tetragonal Al3GaN4 [P-4m2, #115] (under 15 GPa) was studied in HSE06@PBE, where its theoretical band gap E_g equals 4.56 eV. In the lab, Al0.75Ga0.25N (alloy, wurtzite, P63mc) shows a band gap of 5.25 eV (film, 300 K, deep-UV photoluminescence).
orthorhombic GaB3N2P2 [Imm2, #44] was studied in PBE+D3(BJ), where its ΔE_f equals -0.04 eV per atom.
Within GGA-PBE, Pb3STe2 [P-3m1] is found to have a bulk modulus of 42 GPa.
tetragonal FeTiCa2O6 [P4/mmm, #123] was studied in r2SCAN+rVV10, where its net magnetization equals 0.27 Bohr magnetons per atom.